Calculated properties

Task: estimate the PET-OMat-S (machine-learned potential) result for TaVSi2As2 (P4mm).
Answer: mean atomic volume 15.4 Å^3/atom

Q: What does r²SCAN give for hcp Li?
A: The mean atomic volume is 20.4 Å^3/atom.
In the lab, Li (P63/mmc) shows a volume of 21.34 Å³/atom (78 K, diffraction).

Task: estimate the HSE result for FeC2N2S2 (No. 12) (+0.75% uniaxial strain along [100]) (remark: not the ground state).
Answer: largest atomic spin magnetic moment 3.475 Bohr magnetons
As measured, unstrained FeC2N2S2 (C2/m) has an ordered moment of 4.95 μB (for Fe, 10 K, neutron powder diffraction).

Task: estimate the SevenNet-0 (machine-learned potential) result for cubic perovskite BaNbO3 (No. 221) (remark: without LO-TO splitting).
Answer: highest phonon wavenumber at q = 0 (without LO–TO splitting) 455 1/cm

Task: estimate the GGA-PBEsol result for MgLi2SiSSe3 (No. 8).
Answer: GH 15.51 GPa, Young's modulus (Voigt–Reuss–Hill average) 41.14 GPa, Voigt-Reuss-Hill Poisson ratio ν_VRH 0.326, longitudinal wave velocity of the polycrystalline aggregate 4.378 km/s and polycrystalline transverse sound velocity 2.223 km/s

Q: What does rVV10 give for CuC2N2Se2 (No. 2)?
A: The mean atomic volume is 19.0 Å^3/atom.

Q: What does N12-SX give for MgZn2SSe2 (No. 119) (+2% biaxial strain in the (100) plane)?
A: The theoretical band gap is 2.95 eV.

Task: estimate the HSE result for CsRbAg2BrCl3 (No. 8).
Answer: lowest optical phonon frequency at Γ (imaginary shown as negative) 30.12 1/cm

Q: What does optB88-vdW give for RbNaMg2P2 (P4mm)?
A: The hole effective mass (harmonic mean over directions) is 0.738 m₀.

Task: estimate the HSE result for Ti2Al (No. 194).
Answer: electronic DOS in a window of about ±0.2 eV centered on the Fermi energy 0.713 states/eV per atom

Q: What does GGA-PBEsol give for Mo3Ru2Cu3 (No. 115)?
A: The B0 is 250 GPa.

Q: What does GGA-PBEsol give for W2AlC (No. 194) (-0.75% biaxial strain in the (10-10) plane)?
A: The lowest optical phonon frequency at Γ (imaginary shown as negative) is 57.23 1/cm.

Q: What does r2SCAN+D3(BJ) give for Mg2SiGeSe6 (No. 146)?
A: The theoretical band gap is 0.62 eV.

Task: estimate the r²SCAN result for YInGaAlN4 (No. 6).
Answer: theoretical band gap 1.55 eV

Task: estimate the PET-MAD-S 1.6 (machine-learned potential) result for LuTaO4 (No. 13) (+1.6% uniaxial strain along [010]) (remark: without LO-TO splitting).
Answer: highest phonon wavenumber at q = 0 (without LO–TO splitting) 790 1/cm

Task: estimate the optB86b-vdW result for ZrAlB4 (No. 47) (1 + 1 superlattice).
Answer: mean atomic volume 9.4 Å^3/atom